1. trigonal K$_2$SrPbGe$_2$O$_7$ (No. 143): LDA average volume per atom 16.9 Å³/atom
2. cubic TiCoCuAl (No. 216): r²SCAN E$_{form}$ -0.39 eV/atom
3. β-TaNO (No. 14), at 5 GPa: HSE06 maximum first-shell bond length around tantalum 2.141 Å, volumetric strain -1.599 %
4. tetragonal Zr$_2$GePTe$_2$ (No. 115): rev-vdW-DF2 theoretical bandgap 0.00 eV
5. RhBiSe (P213): sX-LDA theoretical bandgap 0.47 eV
6. 2H-zinc sulfide: PBEsol C$_{33}$ 150.5 GPa, C$_{44}$ 28.49 GPa, ν (Hill average) 0.312, isotropic aggregate V$_P$ 5.436 km s⁻¹, isotropic aggregate V$_S$ 2.844 km s⁻¹, θ$_D$ from the mean sound velocity 353.5 K; vs measured: C33 140.8 GPa, C44 28 GPa (single crystal, ultrasonic), Poisson's ratio 0.31 (single crystal); ZnS (phase not stated): longitudinal speed of sound 5.51 km/s; ZnS (sphalerite, F-43m): transverse speed of sound 2.56 km/s; ZnS (zinc blende, F-43m): Debye temperature 329 K (from elastic constants)
7. Se (C2/m), at 8 GPa: r2SCAN+D3(BJ) (remark: doubtful: the k-mesh, or the interpolation on it, may be too coarse) enthalpy difference with respect to the R$\bar{3}$m structure 14.09 meV per atom
8. monoclinic MgCd$_2$Zn$_2$O$_5$ (No. 5): HSE06 reflectivity R(λ = 589 nm) 16.58 %, 589 nm refractive index 2.297, extinction coefficient κ (λ = 589 nm) 0.380, 193 nm refractive index 1.825, extinction coefficient κ (λ = 193 nm) 0.477
9. monoclinic Au$_8$InSn$_2$ (No. 12): TM theoretical bandgap 0.00 eV
10. monoclinic Pt$_3$IrGe$_4$ (No. 12): PBEsol θ$_D$ from the mean sound velocity 256.6 K
11. monoclinic Ce$_2$PdGe (No. 11): PBEsol theoretical bandgap 0.00 eV
12. monoclinic ZnC$_2$N$_2$S$_2$ (No. 15): r2SCAN+D4 theoretical bandgap 2.74 eV
13. orthorhombic C$_2$N$_2$Te (No. 64): DSH theoretical bandgap 5.84 eV
14. rhombohedral Sn$_3$Ge$_6$C (No. 160): EV93 electronic DOS in a window of about ±0.2 eV centered on the Fermi energy 0.229 states/eV per atom
15. monoclinic YAl$_2$BN$_4$ (No. 10): PET-OMat-S (machine-learned potential) min. optical phonon freq. at Γ (imag. as negative) -625.5 cm⁻¹
16. cubic Pd$_7$Cd (No. 225): PBEsol average volume per atom 15.0 Å³/atom
17. orthorhombic RuRh (No. 51): PBEsol average volume per atom 13.4 Å³/atom
18. Hg2Zn2S3Te (Cm): Stillinger-Weber (force field) average volume per atom 24.5 Å³/atom
19. hexagonal lanthanum yttrium oxide (LaYO$_3$) (No. 187), +1.6% biaxial strain in the (0001) plane: MS2 theoretical bandgap 2.02 eV
20. BaPbGe2O6 (Fm-3m): WC isotropic aggregate V$_P$ 6.290 km s⁻¹, isotropic aggregate V$_S$ 3.767 km s⁻¹, θ$_D$ from the mean sound velocity 546.2 K
21. Nb4Fe5Ge (P4/mmm): PBEsol+DMFT long-time d-shell moment in the paramagnet (maximum over sites) 1.079 μ_B, largest unscreened (instantaneous) d-shell local moment 1.989 μ_B, mass enhancement m*/m 2.519
22. Cd2Zn4STe2Se3 (Cm), -2% biaxial strain in the (001) plane: PBEsol average volume per atom 24.7 Å³/atom
23. Ta6WMo (I4/mmm): PET-OMAD-S (machine-learned potential) polycrystalline shear modulus in the Voigt-Reuss-Hill approximation 45.91 GPa, Hill-averaged Young's modulus 127.7 GPa, C$_{11}$ 256.0 GPa, C$_{12}$ 178.3 GPa, C$_{13}$ 158.2 GPa, C$_{33}$ 257.7 GPa
24. tetragonal AgCu$_2$AsSe$_4$ (No. 111): HSE06 (remark: doubtful: it includes the strain energy of another functional's geometry) E$_{form}$ 0.07 eV/atom
25. triclinic C$_{12}$H$_{10}$Cl$_2$HgN$_2$O$_4$ (No. 2): HSE06+D3 theoretical bandgap 3.70 eV
26. Ce2NiRh5B2 (I4/mmm): MACE-MPA-0 (machine-learned potential) bulk modulus 180 GPa
27. tetragonal Cu$_4$Ga$_2$N (No. 141): PBEsol E$_{form}$ 0.16 eV/atom
28. monoclinic C$_7$H$_3$F$_2$N (No. 11): HSE06+D3(BJ) min. optical phonon freq. at Γ (imag. as negative) 31.57 cm⁻¹
29. hexagonal ZrMn$_6$AlIn$_3$Sn$_2$ (No. 187), spins alternating (10-11) planes: PBEsol electronic DOS in a window of about ±0.4 eV centered on the Fermi energy 0.971 states/eV per atom, highest spin magnetic moment among all atomic sites 2.315 μ_B, E − E$_{FM}$ (FM-initialized reference) 56.85 meV per Mn atom
30. orthorhombic La$_2$SbS (No. 74): PBEsol E$_{form}$ -1.68 eV/atom
31. stannite Cu$_2$ZnSiTe$_4$, +1.6% biaxial strain in the (001) plane: SevenNet-l3i5 (machine-learned potential) strain energy 2.445 meV per atom, avg. in-plane stress (+ = tension) 0.898 GPa
32. hexagonal WHfS$_4$ (No. 187), on the lattice of WMoS4: rev-vdW-DF2 C$_{33}$ 71.13 GPa, C$_{44}$ 5.80 GPa, ν (Hill average) 0.355